- monoclinic PdGeTeS2 in C2/m, No. 12: r2SCAN+rVV10 volume 24 Å³ per atom
- RaFe2Se4 in I4/m: r2SCAN+rVV10 volume 26 Å³ per atom
- ScZrRh in Cmcm: r²SCAN volume 19 Å³ per atom
- tetragonal ZnPtNi2 in P4/mmm, No. 123: r²SCAN volume 12 Å³ per atom
- TiNi4Ga in C2/m: r²SCAN volume 12 Å³ per atom
- monoclinic GaMg in C2/m, No. 12: r²SCAN volume 19 Å³ per atom [experiment: GaMg (I41/a): volume 19.16 Å³/atom (diffraction)]
- orthorhombic Be2Co in Cmcm, No. 63: r²SCAN volume 8 Å³ per atom
- orthorhombic ScCdBaF7 in Cmcm, No. 63: r²SCAN volume 14 Å³ per atom
- monoclinic Cu2H3F6 in C2/c, No. 15: r²SCAN volume 12 Å³ per atom
- monoclinic Mo4Ti2Ge3C3 in C2/c, No. 15: r²SCAN volume 13 Å³ per atom
- tetragonal FeTa4As in P4/mcc, No. 124: r²SCAN volume 16 Å³ per atom
- monoclinic W2Fe3Ba5O15 in C2/m, No. 12: r2SCAN+U volume 13 Å³ per atom
- alpha-titanium phosphate (Ti(HPO4)2·H2O): r2SCAN+rVV10 volume 10 Å³ per atom [experiment: volume 10.18 Å³/atom (diffraction)]
- monoclinic NpLi2NaO4 in Cm, No. 8: r²SCAN volume 11 Å³ per atom
- monoclinic V2P3O12 in P21/c, No. 14: r2SCAN+U volume 12 Å³ per atom [experiment: volume 12.20 Å³/atom (diffraction)]
- Mg2InGa5 in Pbam: r²SCAN volume 19 Å³ per atom
- hexagonal Hf3Cd3AgF20 in P63/m, No. 176: r²SCAN volume 15 Å³ per atom [experiment: volume 14.67 Å³/atom (diffraction)]
- orthorhombic Ru10Mo3Sc3B4 in Amm2, No. 38: r²SCAN volume 13 Å³ per atom
- orthorhombic Zn5Ag3Sr2 in Ibam, No. 72: r²SCAN volume 21 Å³ per atom
- rhombohedral Y6Se3S2 in R-3m, No. 166: r2SCAN+rVV10 volume 24 Å³ per atom
- orthorhombic Ir5Y2B4 in Fmmm, No. 69: r²SCAN volume 14 Å³ per atom
- monoclinic FePO4F in C2/c, No. 15: r2SCAN+U volume 12 Å³ per atom
- monoclinic NbYSrRaO6 in C2/c, No. 15: r²SCAN volume 15 Å³ per atom
- monoclinic Pd4ZrHf2As4 in Pm, No. 6: r²SCAN volume 18 Å³ per atom
- KEr2CuS4 in Cmcm: r²SCAN volume 22 Å³ per atom
- 1T-chromium disulfide: r2SCAN+rVV10 volume 17 Å³ per atom
- monoclinic Sc6Si2SbSe3 in C2/m, No. 12: r²SCAN volume 21 Å³ per atom
- tetragonal Sn4Ni3MgLa2 in P-4m2, No. 115: r²SCAN volume 22 Å³ per atom
- trigonal Cu3RbSe2 in P-3m1, No. 164: r2SCAN+rVV10 volume 26 Å³ per atom
- orthorhombic GaTaHf in Fmmm, No. 69: r²SCAN volume 18 Å³ per atom
- orthorhombic AlVB in Cmcm, No. 63: r²SCAN volume 11 Å³ per atom
- tetragonal Nd2Sb in I4/mmm, No. 139: r2SCAN+rVV10 volume 30 Å³ per atom [experiment: volume 29.85 Å³/atom (298 K, diffraction)]